First-principles data

Compound & Symmetry & lab value & Method & Remark & Compression modulus [GPa] \\
\hline
Rh4S3OCl4 & P3m1 & - & rVV10 & - & 43 \\
ZrNbBi & I4/mmm & - & hybrid DFT (HSE06) & - & 121 \\
ordered Sc$_{0.8}$Al$_{0.2}$N & Immm & - & DFT (PBEsol) & - & 218 \\
YAuAgAl & F$\bar{4}$3m & - & PET-OMat-S (machine-learned potential) & - & 92 \\
CdY$_2$ScC & P4/mmm & - & DFT (PBEsol) & - & 84 \\
ordered HgS$_{0.25}$Se$_{0.5}$Te$_{0.25}$ & P3m1 & - & DFT (PBEsol) & - & 49 \\
Re$_2$MoS$_5$Se & Cm & - & rVV10 & - & 54 \\
Fe$_3$Co$_4$Ge & P4/mmm & - & hybrid DFT (HSE06) & - & 186 \\
Fr2MnI5Cl & I4mm & - & DFT (PBEsol) & - & 10 \\
WZ GaAs & - & GaAs (F-43m): bulk modulus = 75.4 GPa (298 K, adiabatic) & PET-OMAD-S (machine-learned potential) & - & 65 \\
YNiHgSi$_2$ & I$\bar{4}$m2 & - & DFT (PBEsol) & - & 121 \\
ordered Ti$_{0.5}$Zr$_{0.5}$Se$_{0.5}$Te$_{1.5}$ & P3m1 & - & rVV10 & - & 34 \\
HfTi$_2$GeC$_4$ & P3m1 & - & SevenNet-0 (machine-learned potential) & doubtful: it relaxed to a cell whose proportions differ from the given one's by over 8% & 122 \\
Rb$_2$As$_2$Cl$_3$F$_5$ & P1 & - & PET-MAD-S 1.6 (machine-learned potential) & - & 11 \\
In$_5$AlP$_4$As$_2$ & P3m1 & - & DFT (PBEsol) & - & 65 \\
MgSO4 & Pmn21 & MgSO4 (Cmcm): bulk modulus = 64.11 GPa (neutron powder diffraction to 6.4 GPa at room temperature) & DFT (r2SCAN) & - & 86 \\
Ni$_8$Al$_3$C & P422 & - & DFT (PBEsol) & - & 159 \\
Ba$_4$H$_4$At$_3$Cl & I4mm & - & PET-MAD-S 1.6 (machine-learned potential) & - & 18 \\
AgLiCdSiS$_4$ & I$\bar{4}$ & - & Hartree-Fock & - & 44 \\
Nb$_2$RuAl$_3$ & P6$_3$/mmc & - & MACE-MPA-0 (machine-learned potential) & - & 142 \\
MgLa$_2$InN & P4/mmm & - & DFT (PBEsol) & - & 73 \\
SnTiO$_3$ & P2$_1$/m & SnTiO3 (R-3): bulk modulus = 23 GPa (synchrotron powder diffraction in a diamond anvil cell to 19 GPa) & DFT (PBEsol) & - & 44 \\
SrMgSb & I4/mmm & - & DFT (PBEsol) & - & 41 \\
CaZrPd$_2$ & P4/mmm & - & DFT (PBEsol) & - & 85 \\